Crystal & Space group & System & Method & Remark & Result & experimental value \\
\hline
Pu1 Rh2 Si2 & I4/mmm & under biaxial strain of +2% in the (100) plane & HSE06 & not the ground state & density of states within about 0.2 eV of the Fermi level 0.303 states/eV per atom; spin polarisation near the Fermi level -1.04 %; largest spin moment on one atom 4.880 μB & - \\
HfFeCoIn & F-43m & - & r²SCAN & without LO-TO splitting & top optical phonon 240 cm⁻¹ & - \\
Hg2 Mg5 S4 Se3 & R3m & - & HSEsol & - & calculated band gap 1.08 eV & - \\
Al3 Fe2 Rh1 Ta3 & P6̄2m & - & r²SCAN & - & elastic constant C44 125.2 GPa; Poisson's ratio (Hill average) 0.320; longitudinal speed of sound in a polycrystal 5.505 km/s; transverse speed of sound in a polycrystal 2.835 km/s; elastic Debye temperature 387.0 K & - \\
S1 Se1 Si1 & Pbcm & ordered, space group Pbcm, 67% unlike pairs & HSE06+D3 & - & density 2.745 g/cm³; mean distance to the nearest neighbour 2.177 Å; lattice constant a 5.688 Å; lattice constant b 10.41 Å; lattice constant c 5.684 Å & S1 Se1 Si1 (phase not stated): density = 2.63 g/cm³ (orthorhombic, shock-synthesised) \\
Fe2 Sc2 Zn1 & Immm & - & r²SCAN & - & density of states within about 0.2 eV of the Fermi level 0.827 states/eV per atom; spin polarisation near the Fermi level -36.03 %; largest spin moment on one atom 2.147 μB & - \\
Ga2 Mg3 O6 & R3m & - & optPBE-vdW & - & calculated band gap 2.74 eV & - \\
A7 P & - & -0.5% [11̄00] uniaxial strain & r2SCAN+D3(BJ) & - & volume 15.4 Å³ per atom & unstrained P (Cmce): volume = 19.03 Å³/atom (293 K, diffraction) \\
SnGeSe2 & C2/m & +2% uniaxial strain along [0001], other dimensions held & B1WC & - & calculated band gap 0.38 eV & - \\
NiAs-type VS & P6₃/mmc & P = 10 GPa & HSE06 & - & calculated band gap 0.00 eV & - \\
Mo2 Ta2 W3 & R3̄m & - & PET-MAD-S 1.6 (machine-learned potential) & - & volume 16.4 Å³ per atom & - \\
F1 H5 Rb2 Sn1 & I4mm & - & TASK & - & median energy of the optical transitions 9.927 eV & - \\
B4 Ga1 Mg1 & P6/mmm & - & WC & - & density of states within about 0.2 eV of the Fermi level 0.156 states/eV per atom & - \\
Al1 Au2 Zr1 & Fm3̄m & - & LDA (VWN)+SOC & doubtful & mean Fermi velocity 6.575 10⁵ m/s & - \\
Co2 Ga1 Sc1 & Cmcm & - & PBEsol & - & bulk modulus 142 GPa & - \\
Ag1 F6 K1 Pt1 & P312 & under biaxial strain of -2% in the (0001) plane & OFR2 & - & volume 17.1 Å³ per atom & - \\
Br1 Cd1 Cl2 Rb1 & P4/mmm & +2% [001] uniaxial strain & HSE06 & - & lattice constant a 5.221 Å; lattice constant c 5.656 Å; density 3.755 g/cm³; mean distance to the nearest neighbour 2.870 Å; shortest distance from Cd to its first shell of neighbours 2.611 Å; longest distance from Cd to its first shell of neighbours 2.828 Å & - \\
Y6WO12 & R-3 & - & r²SCAN & - & onset of strong absorption (10 per μm) 4.022 eV; reflectance at 589 nm 13.51 %; refractive index at 589 nm 2.163; extinction coefficient at 589 nm 0.000; refractive index at 193 nm 2.446; extinction coefficient at 193 nm 0.431 & - \\
Zn2MnO3 & P-3m1 & - & PET-OMat-S (machine-learned potential) & - & shear modulus (Hill average) 53.61 GPa; Young's modulus (Hill average) 144.4 GPa; elastic constant C11 244.6 GPa; elastic constant C12 125.2 GPa; elastic constant C13 105.4 GPa; elastic constant C33 256.5 GPa & - \\
Al1 C2 Hf7 N2 & Pmm2 & P = 8 GPa & r²SCAN & - & lattice constant a 3.230 Å; lattice constant b 7.493 Å; lattice constant c 7.271 Å; density 12.54 g/cm³; mean distance to the nearest neighbour 2.153 Å; shortest distance from Hf to its first shell of neighbours 2.153 Å & - \\
Na1 Se4 U1 & R3̄m & - & r²SCAN & - & energy of formation -0.87 eV per atom & - \\
Cd1 Hg4 Pb1 Se2 Te4 & C2 & - & evGW0@r2SCAN & - & calculated band gap 2.05 eV & - \\
Cl2 Ni1 & P2₁/c & - & PBEsol+SOC & - & calculated band gap 0.00 eV & Cl2 Ni1 (R-3m): band gap = 4.7 eV (single crystal, 100 K, photoconductivity) \\
Cd1 Li2 S1 Te1 & P3m1 & under biaxial strain of +3% in the (0001) plane & WC & - & hole mass (harmonic mean over directions) 0.504 m_e; energy relative to the unstrained cell 8.235 meV/atom; mean in-plane stress, positive in tension 2.013 GPa & - \\